[PBEsol on HSE06 bands with spin–orbit coupling] Mg3NSb (space group Pm-3m), +0.8% biaxial strain in the (001) plane: direction-averaged μe at room temperature = 415.5 cm2/V·s, mean electron mobility in the plane of strain at room temperature = 400.6 cm2/V·s, cross-plane electron mobility (normal to the strained plane, 300 K) = 445.4 cm2/V·s, hole mobility at room temperature averaged over x, y and z = 228.2 cm2/V·s, hole mobility at room temperature averaged over directions in the strained plane = 178.4 cm2/V·s, hole mobility perpendicular to the strained plane at room temperature = 327.8 cm2/V·s
[PBEsol on HSE06 bands with spin–orbit coupling] CsZnP (space group No. 194): direction-averaged μe at room temperature = 117.7 cm2/V·s, in-plane (basal) electron mobility at room temperature = 134.2 cm2/V·s, electron mobility (∥ c, 300 K) = 84.68 cm2/V·s, hole mobility at room temperature averaged over x, y and z = 42.64 cm2/V·s, hole mobility within the (001) plane at room temperature = 62.05 cm2/V·s, μh along c at room temperature = 3.824 cm2/V·s
[PBEsol on HSE06 bands with spin–orbit coupling] ScAlN2 (space group No. 123), at 6 GPa (remark: doubtful: the result may have an error that comes from the set-up or the analysis): direction-averaged μe at room temperature = 575.3 cm2/V·s, in-plane (basal) electron mobility at room temperature = 825.0 cm2/V·s, electron mobility (∥ c, 300 K) = 75.86 cm2/V·s
[PBEsol on HSE06 bands with spin–orbit coupling] RuGa2 (space group No. 70), at 3 GPa: direction-averaged μe at room temperature = 14.64 cm2/V·s, hole mobility at room temperature averaged over x, y and z = 712.1 cm2/V·s; vs experiment: RuGa2 (Fddd): hole mobility 129 cm²/(V s) (polycrystal, 95% dense, 1.1e+18 carriers per cm³, 300 K, Hall mobility, Hall effect)